Computed values

r²SCAN run on isoferroplatinum (Pt3Fe) finished: atomic volume = 14.7 Å^3/atom [experiment: volume 14.42 Å³/atom (diffraction)]
rVV10 run on Hf2SnPtSe8 [P2/m, No. 10] finished: atomic volume = 25.4 Å^3/atom
PET-MAD-S 1.6 (machine-learned potential) run on ThSi2-type BaGe2 finished: atomic volume = 28.0 Å^3/atom [experiment: volume 27.93 Å³/atom (diffraction)]
rev-vdW-DF2 run on Mg2Al2Se3Te2 [P-3m1, No. 164] finished: atomic volume = 26.2 Å^3/atom
SevenNet-l3i5+D3(BJ) (machine-learned potential) run on AgCd2InS4 [I-42m, No. 121], P = 1.5 GPa finished: atomic volume = 24.1 Å^3/atom
GGA-PBEsol run on MoGe [Pm-3m, No. 221] finished: atomic volume = 14.8 Å^3/atom
SevenNet-0 (machine-learned potential) run on CdAl4P4Te [R3m, No. 160], uniaxial strain ε = +1% along [11-20] finished: atomic volume = 23.1 Å^3/atom
r²SCAN+rVV10 run on GeAs2Te4 [R-3m, No. 166], +1.2% biaxial strain parallel to (0001) finished: atomic volume = 28.0 Å^3/atom